A (11-20) slab of TaP in #187 (13.1 Å film) was studied in DFT-PBEsol, where its computed bandgap energy equals 0.0 eV. In the lab, bulk TaP (I41md) shows a band gap of 0 eV (metallic, no gap). Within HSE06@PBE, Hf4Sn2SiGeO16 in #115 is found to have a computed bandgap energy of 5.0 eV. A (11-20) slab of IrPd in #166 (5.4 Å film) was studied in DFT (r2SCAN), where its computed bandgap energy equals 0.0 eV. A (11-20) slab of HgMg3S2Se2 in #156 (4.1 Å film) was studied in HSE06@PBE, where its computed bandgap energy equals 3.5 eV. A (100) slab of Cr3Fe2 in #12 (17.1 Å film) was studied in DFT-PBE (remark: doubtful), where its computed bandgap energy equals 0.0 eV. CoAg in #187 was studied in optB88-vdW, where its computed bandgap energy equals 0.0 eV. Li2Sr2CTe in Pmn21 was studied in HSE06@PBE, where its computed bandgap energy equals 1.2 eV. Within DFT-PBE, a (11-20) slab of MgCdZnO3 in #156 (6.7 Å film) is found to have a computed bandgap energy of 1.3 eV.